DFT results

At the DFT (r2SCAN) level, AgNi6Sb (P-6m2) shows a net spin moment of 0.30 μB per atom.
At the hybrid DFT (HSE06) level, Fe4AsP (Imma) (remark: not the ground state; doubtful: it relaxed to a cell whose proportions differ from the given one's by over 8%) shows a net spin moment of 2.12 μB per atom.
According to DFT-LDA, Cu3Au-type InNi3 (under uniaxial strain of +1.2% in the [001] direction) has a net spin moment of 0.16 μB per atom.
Measurements on unstrained Fe2MnSi (Fm-3m) find a saturation moment per atom of 0.625 μB (isothermal magnetization at 100 K). According to hybrid DFT (HSE06), Heusler Fe2MnSi (under biaxial strain of -1.6% in the (110) plane) has a net spin moment of 2.27 μB per atom.
According to DFT (r2SCAN), β-ErH2 (Fm-3m) (under biaxial strain of +1% in the (110) plane) has a net spin moment of 0.93 μB per atom.
At the DFT (r2SCAN) level, Ir2SmSi2 (I4/mmm) shows a net spin moment of 1.14 μB per atom.
At the hybrid DFT (HSE06) level, AlFeH6 (R-3) shows a net spin moment of 0.12 μB per atom.
According to DFT (r2SCAN), Ba3Mn2O8 (R-3m) has a net spin moment of 0.31 μB per atom.
Experiment gives unstrained FeCo (CuZn type, Pm-3m) a saturation moment per atom of 2.35 μB (0 K, ordered state). At the DFT (r2SCAN) level, B2 FeCo (Pm-3m) (under biaxial strain of +1.2% in the (110) plane) shows a net spin moment of 2.42 μB per atom.
At the DFT-LDA level, Bi2TbLi3 (P-3m1) shows a net spin moment of 0.97 μB per atom.
At the DFT (PBEsol) level, InFeMn2 (F-43m) (keeping the Mn2FeAl lattice) (remark: doubtful) shows a net spin moment of 0.29 μB per atom.
According to DFT-LDA, SnCoCa (P4/nmm) has a net spin moment of 0.14 μB per atom.